CoGeO3 (R32), spins ferromagnetic
functional: LDA+U
largest atomic spin magnetic moment: 2.612 μB
observed: CoGeO3 (C2/c): ordered moment 4.39 μB (single crystal, for Co, 3 K, single-crystal neutron diffraction)

trigonal Eu2H3Br (P-3m1)
functional: WC
largest atomic spin magnetic moment: 6.811 μB

tetragonal RbCuMnTe2 (I-4m2)
functional: r²SCAN
largest atomic spin magnetic moment: 4.313 μB

C14H22CuN4 (P-1)
functional: M06-SX
largest atomic spin magnetic moment: 0.690 μB

rhombohedral CoIrF6 (R-3)
functional: HSE06
largest atomic spin magnetic moment: 2.772 μB

tetragonal CsK2RhO2 (I4/mmm), biaxial ε∥ = +1%, (001) plane
functional: SCAN+rVV10
largest atomic spin magnetic moment: 1.382 μB

rhombohedral MgCr3VTe8 (R3m)
functional: HSE06
largest atomic spin magnetic moment: 3.337 μB

AuCoCl3 (Cmc21)
functional: HSE06+D3(BJ)
largest atomic spin magnetic moment: 2.630 μB

monoclinic In2MnZr2S6 (C2/m)
functional: GGA-PBEsol
largest atomic spin magnetic moment: 4.087 μB

hexagonal CuFeO2 (P63/mmc), magnetic configuration: parallel
functional: r²SCAN
remark: doubtful: it relaxed to a cell whose proportions differ from the given one's by over 8%
largest atomic spin magnetic moment: 4.069 μB
observed: CuFeO2 (R-3m): ordered moment 4.4 μB (for Fe, by neutron diffraction)

orthorhombic CsUAuTe3 (Cmcm), biaxial ε∥ = +2.4%, (010) plane
functional: HSEsol
largest atomic spin magnetic moment: 2.063 μB

tetragonal GdVO4 (I41/amd), biaxial ε∥ = -1.5%, (100) plane
functional: LDA+U+SOC
largest atomic spin magnetic moment: 6.810 μB
maximum absolute m_orb over all atomic sites: 0.013 μB

tetragonal Cs3MnO4 (I-42m)
functional: HSE06
largest atomic spin magnetic moment: 1.798 μB

Ba2CrNbO6 (Fm-3m), +0.8% uniaxial strain along [111]
functional: r²SCAN+rVV10
remark: not the ground state
largest atomic spin magnetic moment: 2.758 μB

rhombohedral BaVCl6 (R-3), 120° magnetic spiral
functional: GGA-PBEsol
largest atomic spin magnetic moment: 0.992 μB
ΔE vs. the state converged from a ferromagnetic initial guess: 31.51 meV per V atom

Cs2MnF6 (P-3m1), +1% biaxial strain in the (0001) plane
functional: GGA-PBEsol
largest atomic spin magnetic moment: 2.698 μB
spin-orbit-induced magnetic anisotropy energy (positive for an easy axis): 0.009 meV per atom
MAE density (easy axis if positive): 0.078 MJ/m³
orbital magnetic moment of the most magnetic element: -0.025 μB
elastic strain energy: 0.253 meV per atom
half-trace of the in-plane stress tensor (compression negative): 0.545 GPa

BaSrCo4O8 (P-3), +3% uniaxial strain along [0001]
functional: r²SCAN
largest atomic spin magnetic moment: 2.545 μB

rhombohedral CoIn2GeO6 (R3)
functional: rMS-RPBEl
largest atomic spin magnetic moment: 2.667 μB

VSn2Se6 (C2/m), +3% uniaxial strain along [010]
functional: HSE06+D3(BJ)
largest atomic spin magnetic moment: 1.462 μB

HfVSe3Te (Pm), spins ferromagnetic
functional: HSEsol
largest atomic spin magnetic moment: 1.754 μB

RbTiSe2 (C2/c)
functional: HSE06
largest atomic spin magnetic moment: 0.898 μB

tetragonal K2MnCl4Br2 (I4/mmm)
functional: N12
largest atomic spin magnetic moment: 2.764 μB
spin-orbit-induced magnetic anisotropy energy (positive for an easy axis): -0.059 meV per atom
MAE density (easy axis if positive): -0.347 MJ/m³
orbital magnetic moment of the most magnetic element: -0.004 μB

rhombohedral Cr3GaHfSe8 (R3m), uud spin arrangement
functional: MGGAC
largest atomic spin magnetic moment: 2.998 μB

rhombohedral Fe2Se3 (R-3)
functional: GGA-PBEsol
largest atomic spin magnetic moment: 1.474 μB

cubic CuCr4AlSe8 (F-43m), uniaxially strained by +2% along [110]
functional: LDA
largest atomic spin magnetic moment: 3.268 μB

rhombohedral H4MnAs3NS6 (R3)
functional: HSE06
largest atomic spin magnetic moment: 4.553 μB

tetragonal Sr2Ag2NiO2Se2 (I4/mmm)
functional: HSE06
largest atomic spin magnetic moment: 1.727 μB

rhombohedral C6H18Cr2N12 (R-3), uniaxially strained by -0.8% along [1-100]
functional: r²SCAN0
largest atomic spin magnetic moment: 2.740 μB

LiNbCoAl (P42/mmc)
functional: PBEsol+SOC
largest atomic spin magnetic moment: 0.611 μB
maximum absolute m_orb over all atomic sites: 0.025 μB

trigonal Sr2YFe3O9 (P-3m1)
functional: HSE12s
largest atomic spin magnetic moment: 4.091 μB

rhombohedral ScCr2AlO6 (R3)
functional: TASK
largest atomic spin magnetic moment: 3.075 μB

trigonal InMnVF6 (P312)
functional: r²SCAN
largest atomic spin magnetic moment: 4.597 μB